* Ta2SiO7 in Cccm: r²SCAN+rVV10 mean atomic volume 14.3 Å^3/atom
* AlPO4 in I4/m, No. 87: r²SCAN mean atomic volume 12.9 Å^3/atom; vs measured: AlPO4 (P3221): volume = 12.88 Å³/atom (298 K, diffraction)
* GdCuZn2Cr8S16 in R3m, No. 160: r²SCAN mean atomic volume 18.5 Å^3/atom
* Al2Sb3F15 in R3, No. 146: r²SCAN mean atomic volume 14.8 Å^3/atom